r2SCAN meta-GGA predicts that a pyrite-type CdSe$_{2}$(210) slab has a surface energy of 0.35 J/m².

Meep, on r²SCAN gives Sc$_{3}$Ru$_{4}$In (space group Im-3m, #229) a wire-grid extinction ratio at 365 nm of 42.9 dB and a wire-grid transmittance at 365 nm of 62 %.

r2SCAN meta-GGA predicts that Gd$_{3}$YO$_{6}$ (space group Ia-3, #206) has a calculated band gap of 4.11 eV.

PBE0 predicts that CaCl$_{2}$ (space group Fm-3m, #225) has a calculated least direct gap of 7.04 eV, a density of 2.43 g/cm³ and an energy above competing phases of 51 meV/atom. As measured, CaCl2 (Pnnm) has a band gap of 10.5 eV (single crystal, XPS and quantum yield) and a density of 2.15 g/cm³ (given as specific gravity).

r2SCAN meta-GGA gives a SrSn$_{2}$Bi$_{2}$(01-18) slab (space group R-3m, #166) a work function of 3.93 eV.

r2SCAN meta-GGA predicts that ScTi$_{4}$C$_{4}$O (space group P4$_{2}$/m, #84) has a density of 4.79 g/cm³, an energy above competing phases of 6 meV/atom, a cohesive energy of 7.07 eV/atom and a states at Fermi level of 0.18 per eV per atom.

r2SCAN meta-GGA gives LiAlS$_{2}$ (space group P-4m2, #115) an electronic permittivity by r2SCAN of 4.00.

DFT (PBEsol) gives VCrAlB$_{2}$ (space group Cmcm, #63) a density of 5.22 g/cm³, an energy above competing phases of 65 meV/atom and a states at Fermi level of 0.81 per eV per atom.

r2SCAN meta-GGA predicts that Sc4Rh3Ir (space group Im-3m) has a volume of 16.6 Å³ per atom.

perturbation theory (r²SCAN) gives delafossite CuInO$_{2}$ (space group R-3m, #166) an electronic permittivity, as AMSET was given it of 5.0.

r²SCAN+rVV10 gives CrVO$_{2}$(OH)$_{2}$ (space group C2/m, #12) (temperature: 300) a share of the heat-carrying phonons' scattering that is by four-phonon collisions at 300 K by the Boltzmann equation in r2SCAN of 8.2 % and a free path beyond which half of the heat is carried at 300 K by the Boltzmann equation in r2SCAN of 96.9 nm.

r²SCAN+U gives MgMnAl$_{2}$O$_{6}$ (space group R3, #146) a bulk modulus of 225 GPa.

r²SCAN+rVV10 predicts that InAlO$_{3}$ (space group P6$_{3}$/mmc, #194) has a bulk modulus of 211 GPa.

vdW-DF-cx gives TiNb$_{2}$S$_{9}$ (space group P2$_{1}$/m, #11) a density of 4.10 g/cm³, an energy above competing phases of 18 meV/atom and a states at Fermi level of 0.22 per eV per atom.

evGW0 gives BeAl2GeN4 (space group Pmn21) a calculated band gap of 6.07 eV.

HSE06+D3 gives Sb$_{2}$TeSe$_{2}$ (space group R-3m, #166) a volume of 26.9 Å³ per atom. Experimentally, Sb2TeSe2 (R3m) has a volume of 28.79 Å³/atom (diffraction).

HSE06 hybrid DFT gives ordered PbZr$_{0.25}$Ti$_{0.75}$O$_{3}$ (space group I4mm, #107) a density of 7.54 g/cm³ and an energy above competing phases of 23 meV/atom.

Boltzmann equation in PET-MAD, on a structure that the potential relaxed and DFT didn't predicts that YScTe2Se2 (space group P-1) (temperature: 300) has a mean lattice thermal conductivity at 300 K by the Boltzmann equation in a learned potential of 1.30 W/(m K), a lattice thermal conductivity in its best direction at 300 K by the Boltzmann equation in a learned potential of 1.57 W/(m K), a lattice thermal conductivity in its worst direction at 300 K by the Boltzmann equation in a learned potential of 0.89 W/(m K), a ratio of the best direction's lattice thermal conductivity to the worst's at 300 K by the Boltzmann equation in a learned potential of 1.77, a mean lattice thermal conductivity with one isotope of each element at 300 K by the Boltzmann equation in a learned potential of 1.31 W/(m K) and a mean width of the phonons, as a share of their frequency, at 300 K by the Boltzmann equation in a learned potential of 3.08 %.

r2SCAN meta-GGA gives MgMo2N3 (space group P63/mmc) a density of 7.28 g/cm³, a cohesive energy of 5.39 eV/atom and a states at Fermi level of 0.198 per eV per atom.

r2SCAN meta-GGA predicts that CsNa$_{2}$Be$_{6}$(BO$_{3}$)$_{5}$ (space group C2, #5) has a static dielectric constant of 6.0.

r²SCAN+rVV10 predicts that AgMgBeAlTe$_{4}$ (space group I-4, #82) has a shear modulus of 20 GPa and a Young's modulus of 52 GPa.

r2SCAN meta-GGA gives ZnB4N4 (space group P-3m1) a volume of 10.2 Å³ per atom.

HSE06 hybrid DFT gives ordered LiTa$_{0.5}$Nb$_{0.5}$O$_{2}$ (space group P-6m2, #187) a calculated least direct gap of 2.24 eV.

Boltzmann equation in r²SCAN predicts that TcAlGe (space group P4/mmm) (temperature: 300) has a mean width of the phonons, as a share of their frequency, at 300 K by the Boltzmann equation in r2SCAN of 0.63 % and a share of the lattice thermal conductivity that is tunnelling between modes at 300 K by the Boltzmann equation in r2SCAN of 0.99 %.

r2SCAN meta-GGA gives W2Si3O12 (space group P1) a calculated least direct gap of 2.54 eV.

r2SCAN meta-GGA predicts that TaMoCN (space group P3m1) has a bulk modulus of 355 GPa.

r²SCANh predicts that CdGa$_{18}$P$_{18}$S (space group R3, #146) has an electronic permittivity of 8.77, a lowest optical vibration at Γ of 73 cm⁻¹ and a highest vibration at Γ, with the longitudinal shift of 406 cm⁻¹.

r2SCAN meta-GGA predicts that the (210) surface of LaPt4Ag (space group F-43m) has a surface energy of 1.63 J/m².

PBE0 gives RbLuZnF6 (space group Imma) a calculated least direct gap of 7.40 eV, a density of 4.38 g/cm³ and an energy above competing phases of 47 meV/atom.

r2SCAN meta-GGA gives Zn$_{3}$InAlO$_{6}$ (space group R3m, #160) a shear modulus of 57 GPa and a Young's modulus of 153 GPa.

r²SCAN+rVV10 predicts that La$_{5}$Sn$_{3}$O (space group I4/mcm, #140) has a largest atomic moment of 0.07 μB, a magnetisation of 0.04 T and a size of the spin polarisation at Fermi level of 60 %.

r2SCAN meta-GGA predicts that a Zn$_{2}$P$_{2}$S(301) slab (space group I-4m2, #119) (remark: perhaps lowered by a distortion) has a surface energy of 0.70 J/m².